PET-OMat-S (machine-learned potential) predicts that YScCdAg (space group F-43m) (remark: without LO-TO splitting) has a highest phonon wavenumber at q = 0 (without LO–TO splitting) of 163 cm⁻¹.
HSE06 gives H4 K1 Pd2 Rb3 (space group Amm2) (-1.6% uniaxial strain along [010]) a theoretical band gap of 1.6 eV.
In experiments on Cd1 Se1 (P63mc), the volume is 28.05 Å³/atom (diffraction). WC gives Cd1 Se1 (space group P42/mnm) an atomic volume of 30 Å3/atom.
MACE-MPA-0 (machine-learned potential) gives In2 N5 Sc2 Y1 (space group Cm) a bulk modulus of 165 GPa.
HISS+SOC predicts that As3 P1 Si1 Sn1 Zn2 (space group P1) has a theoretical band gap of 2.0 eV.
HSE06 gives Br6 Cd1 Ga1 Rb1 (space group P312) a theoretical smallest valence-to-conduction band gap at the same k-point of 3.663 eV.
HSE06 predicts that N1 Sn1 Y2 (space group R-3m) (remark: doubtful: it includes the strain energy of another functional's geometry) has a formation energy of -1.3 eV atom⁻¹.
PBEsol predicts that Cd3 Hg2 Se5 (space group R3m) (-1% biaxial strain in the (10-10) plane) (remark: without LO-TO splitting) has a highest phonon wavenumber at q = 0 (without LO–TO splitting) of 191 cm⁻¹.
r2SCAN gives Ba1 Si2 (space group P4332) (+2.4% biaxial strain in the (001) plane, other dimensions held) an E_strained − E_unstrained of 11.46 meV atom⁻¹ and an average in-plane stress (tensile positive) of 2.828 GPa.
PBEsol predicts that Ba1 In2 Mg1 (space group Fm-3m) has a polycrystalline longitudinal elastic wave velocity vl of 2.773 km/s, a speed of sound (shear waves, polycrystal) of 1.050 km/s and an elastic Debye temperature θD of 116.0 K.
PBEsol predicts that Se2 Sn1 Te2 Zr1 (space group C2/m) (remark: without LO-TO splitting) has a highest phonon wavenumber at q = 0 (without LO–TO splitting) of 222 cm⁻¹.
DD-r2SCANH gives Cs1 S2 Sc1 (space group P63/mmc) (at 3 GPa) a theoretical smallest valence-to-conduction band gap at the same k-point of 4.170 eV.
rev-vdW-DF2 predicts that β-MoB has a softest optical mode frequency at q = 0 (negative if unstable) of 190.8 cm⁻¹.
r2SCAN+rVV10 gives Co2 Ga1 Y3 (space group P4/mmm) (-2.25% biaxial strain in the (001) plane) a theoretical band gap of 0.0 eV.
GW (G₀W₀@HSE06) gives thortveitite-type Ca2As2O7 a theoretical band gap of 7.3 eV.
HSE06 predicts that Cd1 Cu2 O3 (space group Pmmn) has an atomic volume of 12 Å3/atom.
r2SCAN predicts that Cu1 Hg4 (space group I4/mmm) has a theoretical band gap of 0.0 eV.
r2SCAN gives Ag2 Ba1 Hf1 Se4 (space group I222) a static k value of 14.
PBEsol predicts that Ba1 Cu2 (space group P6/mmm) has a unit cell dimension a of 4.302 Å, a cell length c of 4.380 Å, a crystal density of 6.254 g cm⁻³ and a mean nearest-neighbour (NN) spacing of 2.760 Å.
mBEEF gives Co3 Ni1 Ta2 (space group R-3m) a formation energy of -0.2 eV atom⁻¹.
r2SCAN predicts that Pd1 Rh2 (space group I4/mmm) has an atomic volume of 14 Å3/atom.
PBEsol predicts that C1 Si5 (space group C2/m) has a DOS within ~0.4 eV of EF of 0.090 states/eV per atom.
PBEsol predicts that Ti5Ru3 (space group P4/mmm) has a DOS within ~0.2 eV of EF of 0.700 states/eV per atom, a Hill-averaged shear modulus GH of 97.10 GPa, an E_VRH of 249.2 GPa, an elastic stiffness c11 of 376.4 GPa, an elastic stiffness c12 of 102.0 GPa and an elastic stiffness c13 of 115.5 GPa.
HISS gives Hf1 In1 Ni1 Rh1 (space group F-43m) (on the lattice of HfRuRhIn) a magnetic moment of 0.1 Bohr magnetons per atom.
rVV10 gives S1 Se5 Ti1 Zr2 (space group Cm) (at 1 GPa) a softest optical mode frequency at q = 0 (negative if unstable) of -54.45 cm⁻¹.
r2SCAN+D3(BJ) predicts that Cd1 F6 He2 Ti1 (space group Fm-3m) has a softest optical mode frequency at q = 0 (negative if unstable) of 30.27 cm⁻¹, a one-third of the trace of the high-frequency dielectric tensor of 2.288, a directionally averaged long-wavelength refractive index of 1.513 and an optical anisotropy Δn (ne − no) of 0.000.
When NbSe2 (trigonal prismatic polymorph) is measured, the band gap is 0 eV (a metal, no gap). BEEF-vdW predicts that 3R-NbSe2 (space group R3m) has a theoretical band gap of 0.0 eV.
r2SCAN predicts that Pd1 Ti5 (space group Cmmm) has a crystal density of 5.813 g cm⁻³, a mean nearest-neighbour (NN) spacing of 2.731 Å, a unit cell dimension a of 4.419 Å, a lattice parameter b of 13.84 Å, a cell length c of 3.229 Å and an average first-shell bond length around the Ti site of 2.947 Å.
BEEF-vdW gives In4 S1 Se1 Sn2 (space group I-4) an ω_max(Γ) of the simulation cell of 190.3 cm⁻¹ and an enthalpy of mixing ΔH_mix from the I-42d end members In2SnSe and In2SnS of 0.986 meV atom⁻¹.
r2SCAN gives Hf1 O8 Si1 Zr2 (space group I-42m) (at 5 GPa) a volumetric strain of -2.038 %.
HSE06+D3 predicts that H1 Se2 Ta1 (space group Cm) has an atomic volume of 17 Å3/atom.
PET-MAD-S 1.6 (machine-learned potential) gives BaPd2Au4 (space group I4/mmm) a bulk modulus of 100 GPa.